Computed values

monoclinic CeMoO4Cl [Pc] / HSE06+D3 (remark: D3 may have made this false) / a: 9.459 Å / unit-cell parameter b: 5.773 Å / c lattice constant: 7.847 Å / β angle: 90.02 degrees
B2 GdRh / optB86b-vdW / a: 3.430 Å [observed: a = 3.44 Å (CsCl type)]
cubic magnesium silicide [Fm-3m] / SCAN / a: 6.314 Å [observed: a = 6.35 Å (β (antifluorite), precipitate in Al alloy matrix)]
monoclinic Ga4SnSe7 [Pc] / PBE / a: 7.733 Å / unit-cell parameter b: 6.841 Å / c lattice constant: 13.343 Å / β angle: 106.29 degrees [observed: a = 7.577, b = 6.666, c = 13.023 Å (293 K, X-ray diffraction, on the paper's own axes)]
Na3VB6O13 [P212121] / PBE+D3 / a: 7.672 Å / unit-cell parameter b: 10.245 Å / c lattice constant: 12.519 Å [observed: a = 7.736, b = 10.188, c = 12.57 Å (273 K, diffraction, on the paper's own axes)]
tetragonal Pb2MnO4 [P-42_1c] / rVV10 / a: 12.953 Å / c lattice constant: 5.221 Å [observed: a = 12.773, c = 5.142 Å (diffraction)]
orthorhombic bismuth tantalate [Pnna] / r2SCAN0 / a: 5.618 Å / unit-cell parameter b: 11.749 Å / c lattice constant: 4.958 Å [observed: a = 5.638, b = 11.773, c = 4.961 Å (diffraction, on the paper's own axes)]
ScAu [Pm-3m] / rVV10 / a: 3.421 Å [observed: a = 3.369 Å (experimental lattice constant quoted from earlier work)]
hexagonal copper hydride [P6_3mc] / PBE+D3 / a: 2.809 Å / c lattice constant: 4.494 Å [observed: a = 2.893, c = 4.614 Å (wurtzite)]
α-indium(I) chloride / r2SCAN+D3 / a: 12.196 Å [observed: a = 12.368 Å (diffraction)]
L12 YPd3 [Pm-3m] / MS2 / a: 4.075 Å [observed: a = 4.076 Å (ordered Cu3Au type)]
marcasite iron ditelluride / PBEsol / a: 5.171 Å / unit-cell parameter b: 6.161 Å / c lattice constant: 3.835 Å [observed: a = 5.29, b = 6.27, c = 3.86 Å (on the paper's own axes)]